First-principles data

According to r2SCAN, As3KO12Zr2 (R-3c, #167) has a density of 3.59 g/cm³, an energy above competing phases of -39 meV/atom and a cohesive energy of 5.34 eV/atom.

According to BEEF-vdW, on RPBE's structures, the (112) surface of Mo2NiB2 (Immm) has an adsorption energy of H by BEEF-vdW of -0.64 eV, an adsorption energy of CO by BEEF-vdW of -1.66 eV and an adsorption energy of H less that of CO by BEEF-vdW of 1.02 eV.

According to rev-vdW-DF2, Ca4S3 (R-3m, #166) has a formation energy of -1.9 eV/atom.

According to r2SCAN, the (101) surface plane of CaGeNaPt2 (Cc, #9) has a surface energy of 0.9 J/m2.

At the r2SCAN level, Cr2NbO6 (P42/mnm) shows a bulk modulus of 238 GPa.

According to r2SCAN, B16P16RuSi31 (C2, #5) has a bulk modulus of 126 GPa.

At the r²SCAN+rVV10 level, Bi3Nd5 (P63/mcm, #193) shows a volume of 32 Å³/atom.

At the r²SCAN+U+rVV10 level, the (10-2) surface plane of cryolite-type CuF6Na3 shows a surface energy of 0.7 J/m2.

According to r2SCAN, Al2GeMn3 (Cmmm, #65) has a volume of 14 Å³/atom.

According to HSE06, Yb2Te5O13 (P-1) has a computed least direct gap of 3.74 eV.

According to r²SCAN+rVV10, Nb3Te (Pm-3n, #223) has an energy of the cheapest swap of two unlike atoms of 2.13 eV.

At the r2SCAN level, FePd7 (Fm-3m, #225) shows a largest atomic moment of 3.62 μB, a magnetisation of 0.60 T, a size of the spin polarisation at Fermi level of 76 % and a lead of parallel spins over the best other order of 74 meV per magnetic atom.

According to r²SCAN+rVV10, a Na_i center in Mg4STe3 (Pmm2, #25) (remark: may include the filling of a band) has a binding energy of one added Na atom of -0.85 eV and a voltage for one added Na atom of -0.85 V.

At the r2SCAN level, Ag16O48RuTa15 (R-3, #148) shows a largest atomic moment of 1.46 μB, a magnetisation of 0.00 T and a lead of parallel spins over the best other order of -4 meV per magnetic atom.

According to r2SCAN, PtSmSn (Pnma, #62) (remark: 4f levels left out) has a computed band gap of 0.0 eV.

At the an optimally tuned hybrid with spin-orbit coupling level, GeSiS4 (I-4) shows a computed band gap of 4.3 eV.

According to r2SCAN, Ga4Ni4Y3 (Immm, #71) has a formation energy of -0.6 eV/atom.

At the r2SCAN level, the (311) surface plane of MgCu2-type W2Zr shows a surface energy of 3.1 J/m2.

At the r2SCAN level, L12 MnZn3 shows a formation energy of -0.1 eV/atom.

According to r2SCAN, the (101) surface plane of Nb2O6Ra (P21/c, #14) has a surface energy of 0.9 J/m2.

According to r2SCAN, the (201) surface of InHf6N3 (P21/m) has a surface energy of 1.6 J/m2.

According to r2SCAN, the (112) surface plane of Mg8PPd40Sb7 (I4/mmm, #139) has a surface energy of 1.4 J/m2.

According to r²SCAN+rVV10, RuAs3O7 (Cmcm) has a volume of 13 Å³/atom.

At the PBEsol level, NiOsSb6 (C2/m) shows a volume of 24 Å³/atom.

At the HSE06+D3 level, Al4CdSSb4 (I-4, #82) shows a formation energy of -0.2 eV/atom.

At the HSE06 level, O88PbSr7Ta32 (P312, #149) shows a computed band gap of 4.5 eV.

According to HSE06 with spin-orbit coupling, pyrite-type platinum dibismuthide (Pa-3, #205) has a computed band gap of 0.0 eV. In the lab, it shows a band gap of 0 eV (a metal, no gap).

At the r2SCAN level, a V_Mg^0 center in β-NaFeO2-type magnesium silicon nitride shows a change of the net moment by a vacancy of 2 μB.

According to r²SCAN+rVV10, K2Se4Zn3 (Ibam, #72) has a volume of 25 Å³/atom.

According to HSE06, ZnGaAlO4 (Imma) has a complexity factor of the electrons in HSE06 of 1, an electron mass in HSE06, in the lightest direction of 0.32 mₑ, an electron mass in HSE06, in the heaviest direction of 0.33 mₑ, an assured complexity factor of the electrons in HSE06 of 1, an assured density-of-states mass of the electrons in HSE06 of 0.32 mₑ and a least vertical distance from the electrons' band to the next, near its edge, in HSE06, up to 5 eV of 3.09 eV.

At the r2SCAN level, Co3Ga2Mn (Cmmm, #65) shows a net magnetic moment of 0.0 μB/atom.

At the r²SCAN0 level, O32Si7Sr16W (P1, #1) shows a net magnetic moment of 0.0 μB/atom.